Simulation summary

According to DFT-r2SCAN, Pd2AgH2 (I4/mmm) has an atomic volume of 10.4 Å³/atom.
At the r2SCAN+rVV10 level, CaYC (R3m) shows an atomic volume of 25.3 Å³/atom.
At the DFT-r2SCAN level, Zr4Al3 (P6/mmm) shows an atomic volume of 19.8 Å³/atom.
Experiment gives CaMg2As2 (P-3m1) a volume of 23.26 Å³/atom (diffraction). According to DFT-r2SCAN, CaMg2As2 (P-3m1) has an atomic volume of 23.3 Å³/atom.
Experiment gives Pb2OF2 (P42/nmc) a volume of 19.02 Å³/atom (diffraction). According to DFT-r2SCAN, Pb2OF2 (Cmme) has an atomic volume of 19.7 Å³/atom.
According to r2SCAN+rVV10, CdGa2HfN4 (R3m) has an atomic volume of 12.4 Å³/atom.
According to DFT-r2SCAN, Ca4Cd3H (I-4m2) has an atomic volume of 25.8 Å³/atom.
According to r2SCAN+rVV10, La3InB (Pm-3m) has an atomic volume of 30.1 Å³/atom.
According to r2SCAN+rVV10, Sr3SnGeN2 (P21/m) has an atomic volume of 23.6 Å³/atom.
In the lab, TlFeS2 (C2/m) shows a volume of 23.69 Å³/atom (diffraction). According to r2SCAN+rVV10, TlFeS2 (C2/m) has an atomic volume of 23.4 Å³/atom.
Experimentally, GaTeCl (Pnnm) has a volume of 28.80 Å³/atom (diffraction). At the HSE06+D3 level, GaTeCl (Pnnm) shows an atomic volume of 27.8 Å³/atom.
According to DFT-HSE06, K2Ge2O3 (R-3m) has an atomic volume of 18.8 Å³/atom.